* NiAs-type molybdenum mononitride: LDA (remark: doubtful: it includes the strain energy of another functional's geometry) E_f -0.84 eV/atom [experimental value: MoN (phase not stated): formation enthalpy -17 kcal/mol]
* MoW2O9 [Cmmm, orthorhombic]: rSCAN (remark: doubtful: it includes the strain energy of another functional's geometry) E_f -2.21 eV/atom
* ordered In0.5Ga0.5Se [P-6m2, hexagonal]: PBE+D3(BJ) a-axis length 3.892 Å, c-axis length 16.35 Å, D_calc 5.302 g/cm³, mean nearest-neighbor separation 2.555 Å
* Zn3SeTe2 [P3m1]: PBEsol+D3 cell volume per atom 26.1 Å3/atom
* LiCoPO4 [Pnma], +1.5% uniaxial strain along [010]: LDA net magnetization 0.43 μB/atom [experimental value: unstrained LiCoPO4 (olivine, orthorhombic, Pnma): saturation moment per atom 0.5143 μB (along b, pulsed-field magnetization)]
* Cd4S3Se [Cm]: PBE a-axis length 15.67 Å, lattice constant b 4.247 Å, c-axis length 7.354 Å, D_calc 4.803 g/cm³, mean nearest-neighbor separation 2.584 Å, lattice parameter β (conventional cell) 118.0 °
* EuB2O4 [Pbcn]: PBE+U net magnetization 1.00 μB/atom
* NbLi2AsO6 [R3, rhombohedral]: RPBE computed minimum direct band gap 3.097 eV
* WTiHf4Si2O16 [P-4m2, tetragonal]: LDA (remark: doubtful) density of states N(E) averaged over approximately E_F ± 0.4 eV 0.250 states/eV per atom
* CaFCl [P6_3/mmc, hexagonal], (11-20)-plane biaxial strain: +2%, cell clamped out of plane: LDA computed minimum direct band gap 5.078 eV
* zinc-blende titanium monocarbide [F-43m, cubic]: PBEsol cell volume per atom 12.9 Å3/atom [experimental value: TiC (Fm-3m): volume 10.13 Å³/atom (diffraction)]
* Ag2NiPd [Pmmm, orthorhombic], (010) plane strained biaxially by -0.8%: PBE maximum site-projected spin moment 0.432 μB, energy relative to the unstrained structure 0.703 meV atom⁻¹, mean biaxial stress (tension positive) -0.924 GPa
* TiSi2O6 [C222, orthorhombic], (001)-plane biaxial strain: +1.5%, cell clamped out of plane: PBEsol (remark: without LO-TO splitting) highest Γ-point phonon frequency 1109 cm^-1
* Ga2BiN3 [Cm, monoclinic]: PBEsol D_calc 7.927 g/cm³, mean nearest-neighbor separation 1.997 Å, a-axis length 12.29 Å, lattice constant b 3.321 Å, c-axis length 8.733 Å, lattice parameter β (conventional cell) 113.4 °
* ordered Na0.5Li0.5Se [P6_3/mmc, hexagonal]: PBEsol cell volume per atom 21.5 Å3/atom
* ordered ZnS0.5Se0.5 [R3m, rhombohedral]: PBEsol energy relative to the P3m1 phase -0.91 meV atom⁻¹
* NaCl-type rubidium bromide, pressurized to 0.5 GPa: HSE06@PBE computed minimum direct band gap 5.463 eV [experimental value: RbBr (rock salt, Fm-3m) at ambient pressure: band gap 7.2 eV (mostly low-temperature values)]
* ordered Ga0.8Al0.2P [R3m, rhombohedral], +6.75% [11-20]/[1-100] shear strain: GFN1-xTB (tight binding) energy relative to the unstrained structure 13.45 meV atom⁻¹, shear stress τ 2.863 GPa
* cristobalite-type boron phosphate, -1.5% [110] uniaxial strain: r2SCAN energy relative to the unstrained structure 0.775 meV atom⁻¹, uniaxial stress (tension positive) -1.573 GPa
* Pt2TiS2Se4, sheet, uniaxial ε = -2% along the shortest lattice translation: PBEsol CBM effective mass 0.77 m0
* WTiO4 [I-4m2], at 20 GPa: PBEsol volume strain ε_V -8.947 %
* Nb5Ge3 [I4/mcm], -2% biaxial strain in the (001) plane: PBE cell volume per atom 16.6 Å3/atom
* 2H-Si0.5Ge0.5: PBEsol energy relative to the I-4m2 phase -197.5 meV atom⁻¹
* SnGe7Si4 [P3m1, trigonal], (0001) plane strained biaxially by +2%: LDA energy relative to the unstrained structure 9.656 meV atom⁻¹, mean biaxial stress (tension positive) 3.437 GPa